Calculated properties

## orthorhombic InBAl₄P₂Sb₄ [Pmm2], 2 + 2 superlattice
HSE06 hybrid DFT results
remark: doubtful
calculated band gap: 0.26 eV

## rutile-type ZrO₂
WC results
calculated band gap: 3.59 eV
experiment: ZrO2 (phase not stated): band gap = 5.8 eV (indirect)

## ordered GaTe₀.₅Se₀.₅, nanosheet, two layers, parallel, Se over a hollow
r²SCAN+D3(BJ) results
calculated band gap: 1.36 eV

## monoclinic Cd₃Mg₃S₂Te₄ [Cm]
r²SCAN0 results
calculated band gap: 2.88 eV

## trigonal Hf₂YN₃ [P3̄m1]
HSE06 hybrid DFT results
calculated band gap: 0.00 eV

## CrB4 [Pnnm]
HSE06 hybrid DFT results
calculated band gap: 0.00 eV

## cubic RuKCsI₆ [F4̄3m], 1 + 1 superlattice
HSE12s results
remark: doubtful: the run may have ended in a false, metastable or unconverged electronic or spin state
calculated band gap: 0.00 eV

## monoclinic Co₂Ir₄MoTa [Pm], 1 + 1 superlattice
DFT (PBEsol) results
calculated band gap: 0.00 eV

## GaTeSiAs, nanosheet, two layers, turned 180°, Te over Si
HSE06+D3 results
calculated band gap: 1.41 eV

## C15 Mn₂Zr
DFT (PBEsol) results
calculated band gap: 0.00 eV

## 2H-AgGaO2 [P63/mmc]
HSE06 hybrid DFT results
calculated band gap: 2.08 eV
experiment: AgGaO2 (R-3m): optical gap = 2.38 eV (optical onset)

## rhombohedral GaAg₃Ca₂ [R3̄m]
HSE06 hybrid DFT results
calculated band gap: 0.00 eV

## trigonal RuPd [P3̄m1], 2 + 2 superlattice
N12 results
calculated band gap: 0.00 eV

## TiCo2AsP [P3m1], 3 + 3 superlattice
DFT (PBEsol) results
calculated band gap: 0.00 eV

## monoclinic Au₄K₂AsP [Pc], 2 + 2 superlattice
TASK results
calculated band gap: 1.33 eV

## cubic InBr [Fm3̄m]
GW (G₀W₀@r²SCAN) results
calculated band gap: 1.92 eV
experiment: InBr (Cmcm): band gap = 2.13 eV (an indirect exciton gap, at 2 K, by wavelength-modulated absorption, on a single crystal)

## monoclinic Al₃ZrHf [Cc], 2 + 2 superlattice
AM05 results
calculated band gap: 0.00 eV

## Ca2LiCdGa6 [P-4m2], 1 + 1 superlattice
HSE06 hybrid DFT results
calculated band gap: 0.00 eV

## tetragonal In₂AlPBi₂ [I4̄m2]
vdW-DF-cx results
calculated band gap: 0.00 eV

## CsBiS2 [R3m]
r2SCAN meta-GGA results
calculated band gap: 1.52 eV
experiment: CsBiS2 (γ): band gap = 1.1 eV

## orthorhombic PtZr [Cmcm]
HSE12s results
calculated band gap: 0.00 eV
experiment: band gap = 0 eV (a metal, no gap)

## trigonal MoWAsPBr₂ [P3m1], 1 + 1 superlattice
rev-vdW-DF2 results
calculated band gap: 0.17 eV

## trigonal BeMgCa₂Sb₂H₂ [P3m1], 2 + 2 superlattice
DFT (PBEsol) results
calculated band gap: 0.78 eV

## wurtzite MgS [P63mc]
BLYP+U results
calculated band gap: 3.37 eV